First-principles data

[r2SCAN+rVV10] Ag12Cd5Sn5TcSiTe12Se12 [C2]: largest atomic moment = 3.16 μB, magnetisation = 0.00 T, size of the spin polarisation at Fermi level = 0.00 %, lead of parallel spins over the best other order = -13 meV per magnetic atom
[r2SCAN+rVV10] Cs4RbTh10Ga24 [Pmm2] (remark: the magnetic order is undecided): largest atomic moment = 0.07 μB, magnetisation = 0.01 T, size of the spin polarisation at Fermi level = 1 %
[r2SCAN+U] CuMg14CdO16 [Pmmm]: largest atomic moment = 0.66 μB, magnetisation = 0.00 T, lead of parallel spins over the best other order = -32 meV per magnetic atom
[r²SCAN] tetragonal U₇ThMn₂N₁₆ [P4/mmm, no. 123]: largest atomic moment = 2.48 μB, magnetisation = 0.00 T, size of the spin polarisation at Fermi level = 0.00 %
[r2SCAN+U] monoclinic V₄CrFe₃O₁₆ [C2, no. 5] (remark: the magnetic order is undecided): largest atomic moment = 3.94 μB, magnetisation = 0.00 T, lead of parallel spins over the best other order = -14 meV per magnetic atom
[r2SCAN+U+rVV10] Hg2Co12Si16O41Cl8 [Cm] (remark: the magnetic order is undecided): largest atomic moment = 2.60 μB, magnetisation = 0.31 T, lead of parallel spins over the best other order = 0.0 meV per magnetic atom
[r2SCAN+rVV10] K3Rh9In3Sn8 [R-3m] (remark: the magnetic order is undecided): largest atomic moment = 0.24 μB, magnetisation = 0.02 T, size of the spin polarisation at Fermi level = 20 %, lead of parallel spins over the best other order = 1 meV per magnetic atom
[r²SCAN] Fe10GaB3 [Fm-3m]: largest atomic moment = 2.57 μB, magnetisation = 1.82 T, size of the spin polarisation at Fermi level = 26 %, lead of parallel spins over the best other order = 162 meV per magnetic atom
[r²SCAN] ScMg2 [P-3m1] (remark: the magnetic order is undecided): largest atomic moment = 0.35 μB, magnetisation = 0.09 T, size of the spin polarisation at Fermi level = 8 %, lead of parallel spins over the best other order = 2 meV per magnetic atom
[optB86b-vdW] trigonal Al₇Ge₁₃Si₄Te₈ [P3m1, no. 156] (remark: the magnetic order is undecided): largest atomic moment = 0.15 μB, magnetisation = 0.01 T, size of the spin polarisation at Fermi level = 18 %
[r²SCAN] orthorhombic Al₃Co₄Y₅ [Pmc2₁, no. 26]: largest atomic moment = 1.46 μB, magnetisation = 0.00 T, size of the spin polarisation at Fermi level = 0.00 %, lead of parallel spins over the best other order = -56.6 meV per magnetic atom
[r²SCAN] cubic RuNiSc₂ [Fm3̄m, no. 225] (remark: the magnetic order is undecided): largest atomic moment = 0.29 μB, magnetisation = 0.03 T, size of the spin polarisation at Fermi level = 14 %, lead of parallel spins over the best other order = 2 meV per magnetic atom
[r²SCAN] GdGe39SbTe8Se31 [P1] (remark: the magnetic order is undecided): largest atomic moment = 7.00 μB
[r²SCAN] Be31InTe32 [P-43m]: largest atomic moment = 0.19 μB, magnetisation = 0.00 T
[r2SCAN+rVV10] LaSi [I41/amd]: largest atomic moment = 0.20 μB, magnetisation = 0.00 T, size of the spin polarisation at Fermi level = 0.00 %, lead of parallel spins over the best other order = -18 meV per magnetic atom
[r²SCAN] orthorhombic La₂Si₃ [Cmcm, no. 63] (remark: the magnetic order is undecided): largest atomic moment = 0.07 μB, magnetisation = 0.02 T, size of the spin polarisation at Fermi level = 25 %, lead of parallel spins over the best other order = 3 meV per magnetic atom
[r²SCAN] antiperovskite Ni₃CoN: largest atomic moment = 2.08 μB, magnetisation = 0.72 T, size of the spin polarisation at Fermi level = 69 %, lead of parallel spins over the best other order = 94 meV per magnetic atom
[PBEsol] tetragonal Cu₂BiO₄ [I4₁/a, no. 88] (remark: the magnetic order is undecided): largest atomic moment = 0.11 μB, magnetisation = 0.06 T, size of the spin polarisation at Fermi level = 43 %, lead of parallel spins over the best other order = 2 meV per magnetic atom
[r2SCAN+rVV10] orthorhombic FeBeZnRb₂Te₄ [I222, no. 23]: largest atomic moment = 3.30 μB, magnetisation = 0.00 T, lead of parallel spins over the best other order = -41 meV per magnetic atom
[r²SCAN] Mn5RhIr4Pd [I4mm]: largest atomic moment = 3.81 μB, magnetisation = 0.00 T, size of the spin polarisation at Fermi level = 0.00 %, lead of parallel spins over the best other order = -194 meV per magnetic atom
[r2SCAN+U+rVV10] tetragonal FeO [I4/mmm, no. 139]: largest atomic moment = 3.37 μB, magnetisation = 0.00 T, lead of parallel spins over the best other order = -54 meV per magnetic atom [lab value: FeO (Fm-3m): ordered moment 4.03 μB (for Fe, for the composition Fe₀.₉₉O, at 8 K, by neutron diffraction, on a powder)]
[r²SCAN] rhombohedral NbCaF₆ [R3̄m, no. 166] (remark: the magnetic order is undecided): largest atomic moment = 0.49 μB, magnetisation = 0.08 T, lead of parallel spins over the best other order = 0.0 meV per magnetic atom
[r²SCAN] NiPt [Pmma]: largest atomic moment = 1.02 μB, magnetisation = 0.60 T, size of the spin polarisation at Fermi level = 65 %, lead of parallel spins over the best other order = 42 meV per magnetic atom [lab value: Ni0.5Pt0.5 (alloy, Fm-3m): ordered moment 0.28 μB (for Ni, magnetic diffuse neutron scattering), saturation moment per atom 0.22 μB (average moment per atom)]
[r²SCAN] Ti3Mn2Si3 [P63/mcm]: largest atomic moment = 2.22 μB, magnetisation = 0.36 T, size of the spin polarisation at Fermi level = 13 %, lead of parallel spins over the best other order = 7 meV per magnetic atom
[r2SCANh] rhombohedral Ni₂O₃ [R3̄, no. 148]: largest atomic moment = 1.61 μB, magnetisation = 0.00 T, lead of parallel spins over the best other order = -6 meV per magnetic atom
[r²SCAN] rhombohedral Ti₅C₄Bi [R3̄m, no. 166] (remark: the magnetic order is undecided): largest atomic moment = 0.28 μB, magnetisation = 0.00 T, size of the spin polarisation at Fermi level = 0.00 %, lead of parallel spins over the best other order = -1.6 meV per magnetic atom
[r²SCAN] Ni2GeTe [R3m] (remark: the magnetic order is undecided): largest atomic moment = 0.71 μB, magnetisation = 0.01 T, size of the spin polarisation at Fermi level = 2 %, lead of parallel spins over the best other order = 2 meV per magnetic atom
[r²SCAN] L21 InMnNi₂: largest atomic moment = 3.85 μB, magnetisation = 1.03 T, size of the spin polarisation at Fermi level = 58 %, lead of parallel spins over the best other order = 31 meV per magnetic atom [lab value: ordered moment 3.7 μB (for Mn, 15 K, XMCD), saturation moment per atom 1.1 μB]
[r2SCAN+rVV10] Ag7MnGaSn3Te4Se8 [P1]: largest atomic moment = 4.27 μB, magnetisation = 0.00 T, lead of parallel spins over the best other order = -4 meV per magnetic atom
[r²SCAN] monoclinic W₂Zr₅Sc₄C₈ [C2/m, no. 12] (remark: the magnetic order is undecided): largest atomic moment = 0.04 μB, magnetisation = 0.03 T, size of the spin polarisation at Fermi level = 3 %
[r²SCAN] rhombohedral V₂Gd₂O₂Se₃ [R3̄m, no. 166]: largest atomic moment = 6.86 μB, magnetisation = 0.00 T, lead of parallel spins over the best other order = -47 meV per magnetic atom
[r2SCAN+U] tetragonal FeCsGe₂O₆ [I4₁/a, no. 88]: largest atomic moment = 3.80 μB, magnetisation = 0.00 T, lead of parallel spins over the best other order = -4 meV per magnetic atom